Calculated properties

cubic TiCu2Pt in F-43m, cubic
functional: SevenNet-0 (machine-learned potential)
elastic constant C11: 148.8 GPa
elastic constant C12: 179.5 GPa
elastic constant C44: 39.74 GPa

orthorhombic TlYOSe in Pmm2, orthorhombic
functional: GGA-PBEsol
electron effective mass: 0.37 electron masses

AgScSSe in Cc
functional: DFT-LDA
formation energy: -1.1 eV per atom

hexagonal VWAs2Cl2 in P-6m2, hexagonal, 4 GPa
functional: PBE+D3(BJ)
volume: 16 Å³ per atom

orthorhombic Mo2ZrHfO8 in C222, orthorhombic
functional: PET-OMat-S (machine-learned potential)
volume: 14 Å³ per atom

Pb2ZrSnO6 in I4mm
functional: GGA-PBEsol
volume: 14 Å³ per atom

moissanite-6H (SiC), relaxed from P63mc polymorph 1
functional: GGA-PBE
lattice constant a: 3.095 Å
lattice constant c: 15.19 Å
density: 3.172 g/cm³
mean distance to the nearest neighbour: 1.895 Å
shortest distance from Si to another atom: 1.894 Å
measured: a = 3.081, c = 15.1 Å (hexagonal, long-period hexagonal polytype, not 2H wurtzite), density = 3.21 g/cm³ (6H)

rhombohedral As2SeTe2 in R3m, rhombohedral
functional: WC
remark: doubtful: it includes the strain energy of another functional's geometry
energy relative to the C2/m structure: -45.71 meV/atom

tetragonal Fe2YLaO6 in P4/mmm, tetragonal
functional: GGA-PBE
volume: 11 Å³ per atom

orthorhombic Sn2SiGeO8 in Pmmm, orthorhombic
functional: GGA-PBEsol
hole mass (harmonic mean over directions): 1.669 m_e

monoclinic Nb3V3CN5 in Cm, monoclinic
functional: GGA-PBEsol
volume: 10 Å³ per atom

orthorhombic HfSc2SrO6 in Imm2, orthorhombic
functional: GGA-PBEsol
electron effective mass: 1.32 electron masses

MoReTe4 in C2/m, -1.2% uniaxial strain along [010]
functional: rev-vdW-DF2
longest distance from Re to its first shell of neighbours: 2.994 Å
mean transverse strain: 0.550 %

hexagonal close-packed Ru
functional: GGA-PBEsol
lattice constant a: 2.692 Å
lattice constant c: 4.245 Å
density: 12.60 g/cm³
mean distance to the nearest neighbour: 2.631 Å
measured: a = 2.704, c = 4.282 Å (hcp, 298 K), density = 12.4 g/cm³ (hcp, 298 K)

ZrTiO4 in P-4m2, at 12 GPa
functional: rigid-ion Morse (force field)
lowest optical phonon at the zone centre (negative if imaginary): -148.1 cm⁻¹

trigonal TiSiC2 in P3m1, trigonal, (0001) biaxial strain, ε = -0.8%
functional: GGA-PBEsol
energy relative to the unstrained cell: 1.891 meV/atom
mean in-plane stress, positive in tension: -3.071 GPa

tetragonal Mn2Ag2AsSb in P4mm, tetragonal
functional: PET-OMat-S (machine-learned potential)
shear modulus (Hill average): 13.06 GPa
Young's modulus (Hill average): 36.85 GPa
elastic constant C11: 83.78 GPa
elastic constant C12: 57.06 GPa
elastic constant C13: 61.02 GPa
elastic constant C33: 92.40 GPa

trigonal CSi3 in P3m1, trigonal, applied [0001]–[1-100] shear of +3.6%
functional: GGA-PBEsol
mean distance to the nearest neighbour: 2.018 Å
shortest distance from C to its first shell of neighbours: 1.913 Å
longest distance from C to its first shell of neighbours: 2.020 Å

hexagonal MoWS2Se2 in P-6m2, hexagonal, +1% strain applied along the [1-100] axis
functional: PBE+D3(BJ)
energy relative to the unstrained cell: 1.173 meV/atom
uniaxial stress, positive in tension: 2.011 GPa

D022 VAl3 in I4/mmm
functional: GGA-PBEsol
formation energy: -0.3 eV per atom
measured: formation enthalpy = -111 kJ/mol (at 298 K, by calorimetry)

Hf2PtGa in Pmmm
functional: GGA-PBEsol
volume: 17 Å³ per atom

rhombohedral AgZr in R-3m, rhombohedral
functional: GGA-PBEsol
longitudinal speed of sound in a polycrystal: 3.951 km/s
transverse speed of sound in a polycrystal: 1.615 km/s
elastic Debye temperature: 203.3 K

PbSn4Se5 in I4/mmm, -0.8% biaxial strain in the (001) plane
functional: GGA-PBEsol
energy relative to the unstrained cell: 1.736 meV/atom
mean in-plane stress, positive in tension: -1.289 GPa

half-Heusler BiPdY
functional: GGA-PBE
shear modulus (Hill average): 36.80 GPa
Young's modulus (Hill average): 95.50 GPa
elastic constant C11: 124.4 GPa
elastic constant C12: 55.66 GPa
elastic constant C44: 38.52 GPa
Poisson's ratio (Hill average): 0.297